LiMn2Se4 in Fd-3m | DFT-LDA | net magnetic moment μ: 0.9 μ_B/atom
Nb2O8TiV in Cm | HSE06+D3(BJ)-ATM | net magnetic moment μ: 0.2 μ_B/atom
AlCu in R-3m | DFT-LDA | N(E) within ~0.2 eV of EF: 0.318 states/eV per atom
B1 niobium(IV) carbide, +1.6% biaxial strain in the (001) plane, other dimensions held | SevenNet-0 (machine-learned potential) | lowest optical phonon frequency at Γ (imaginary shown as negative): 322.6 1/cm
NbW2 in I4/mmm, +0.8% biaxial strain in the (001) plane | GGA-PBE | average volume per atom: 17 A^3/atom
Al3GaN4 in P3m1, -0.8% uniaxial strain along [0001] | LAK | calculated bandgap: 4.3 eV; vs measured: Al0.75Ga0.25N (alloy, wurtzite, P63mc): band gap = 5.25 eV (film, 300 K, deep-UV photoluminescence)
BaSe3V in P63/mmc, spins ferromagnetic | GGA-PBEsol | net magnetic moment μ: 0.2 μ_B/atom
GeRu5Si4 in R-3m, +1.2% shear strain between [1-100] and [11-20] | GGA-PBE | N(E) within ~0.2 eV of EF: 0.147 states/eV per atom
Ta2O5 (tantalum(V) oxide) in Cmmm | HSE06@PBE | calculated bandgap: 4.0 eV; vs measured: Ta2O5 (phase not stated): band gap = 3.85 eV (crystalline)
Sb4Se3Te3 in Pm, -1% uniaxial strain along [100] | PBE+D3 | calculated bandgap: 0.3 eV; vs measured: unstrained Sb2Se1.5Te1.5 (alloy): optical gap = 0.09 eV (optical properties)
F6HgPb in P4/mmm | r²SCAN+rVV10 | calculated bandgap: 0.0 eV
t-hafnium dioxide, -3% biaxial strain in the (001) plane, other dimensions held | mBJ | calculated bandgap: 6.5 eV; vs measured: unstrained HfO2 (monoclinic, P21/c): band gap = 5.31 eV (powder, 300 K, diffuse reflectance)
AlInTe3 in Cm | GGA-PBE | N(E) within ~0.2 eV of EF: 0.278 states/eV per atom
AgAsClP in Pm, at 1.5 GPa | PET-OMat-S (machine-learned potential) (remark: doubtful: it relaxed to a cell whose proportions differ from the given one's by over 8%) | average volume per atom: 20 A^3/atom
beta-AgLi in Pm-3m | PET-OMat-S (machine-learned potential) | polycrystalline shear modulus in the Voigt-Reuss-Hill approximation: 11.90 GPa | Hill Young's modulus EH: 32.44 GPa | single-crystal elastic constant C11: 43.28 GPa | single-crystal elastic constant C12: 37.59 GPa | single-crystal elastic constant C44: 27.51 GPa | isotropic Poisson ratio (VRH): 0.363
antiperovskite Ca3SnO in Pm-3m, +0.75% biaxial strain in the (001) plane | GGA-PBEsol | average volume per atom: 22 A^3/atom; vs measured: unstrained Ca3SnO (Pm-3m): volume = 22.59 Å³/atom (diffraction)
CsZnF3 (cesium trifluorozincate) in Pm-3m | DFT-LDA | total (electronic + ionic) dielectric constant: 9
Be2Li2SSi in P4mm | GGA-PBE | average volume per atom: 14 A^3/atom
S6Sn2Ti, nanosheet | GGA-PBEsol | ionization potential (IP): 6.4 eV
ZrO2 in P42/nmc | HSE06@PBE | calculated bandgap: 6.1 eV; vs measured: band gap = 5.8 eV (tetragonal)
chalcopyrite MgSiN2 in I-42d, +2% uniaxial strain along [110] | HSE06@PBE | calculated Eg (direct): 4.961 eV; vs measured: MgSiN2 (Pna21): smallest direct gap = 6.35 eV (film, optical transmittance)
Co3NiSi4 in R3, -3% biaxial strain in the (0001) plane | GFN1-xTB (tight binding) | average volume per atom: 11 A^3/atom
Ba3O9Sn2Zr in P-3m1 | SevenNet-l3i5 (machine-learned potential) | polycrystalline shear modulus in the Voigt-Reuss-Hill approximation: 88.88 GPa | Hill Young's modulus EH: 221.5 GPa | single-crystal elastic constant C11: 262.2 GPa | single-crystal elastic constant C12: 85.53 GPa | single-crystal elastic constant C13: 87.86 GPa | single-crystal elastic constant C33: 261.6 GPa
Hf3O8Ti in Immm, -1.5% uniaxial strain along [100] | GGA-PBEsol | hole conductivity effective mass (directional harmonic mean): 2.100 m_e | energy relative to the unstrained structure: 3.418 meV atom⁻¹ | applied uniaxial stress (σ > 0 for tension): -6.032 GPa
Se4SnZr in Imma, +2% biaxial strain in the (100) plane | GGA-PBE | average volume per atom: 29 A^3/atom
WSbO4 in I41/a | PET-OMat-S (machine-learned potential) | lowest optical phonon frequency at Γ (imaginary shown as negative): -166.4 1/cm
GeO8Si3 in C2, +2.4% uniaxial strain along [010] | PBE+D3(BJ) | calculated Eg (direct): 4.816 eV
WO3 in Pm-3m | GW (G0W0 from PBE) | calculated Eg (direct): 2.155 eV; vs measured: WO3 (P21/c): smallest direct gap = 3.5 eV (direct optical gap, photoelectrochemical)
NbN in Fm-3m, at 9 GPa | PET-OMAD-S (machine-learned potential) | polycrystalline shear modulus in the Voigt-Reuss-Hill approximation: 157.0 GPa | Hill Young's modulus EH: 410.6 GPa | single-crystal elastic constant C11: 740.6 GPa | single-crystal elastic constant C12: 162.8 GPa | single-crystal elastic constant C44: 101.8 GPa | isotropic Poisson ratio (VRH): 0.307; vs measured: NbN (Fm-3m) at ambient pressure: shear modulus = 165 GPa (Voigt average of elastic constants measured by neutron scattering), Young's modulus = 400 GPa (sound velocity), C11 = 608 GPa (295 K, neutron scattering), C12 = 134 GPa (295 K, neutron scattering), C44 = 117 GPa (295 K, neutron scattering), Poisson's ratio = 0.26 (sound velocity)
InGaN2 in P3m1 | GGA-PBEsol | cell parameter a: 3.354 Å | unit cell dimension c: 5.499 Å | mass per unit volume: 6.590 g/cc | mean NN distance: 1.993 Å
FeNbO8V2 in C2/m | GGA-PBE (remark: not the ground state) | average Fe-site bond length (6 nearest neighbors): 2.040 Å
MoO5Sn in Amm2 | MACE-MPA-0 (machine-learned potential) | average volume per atom: 14 A^3/atom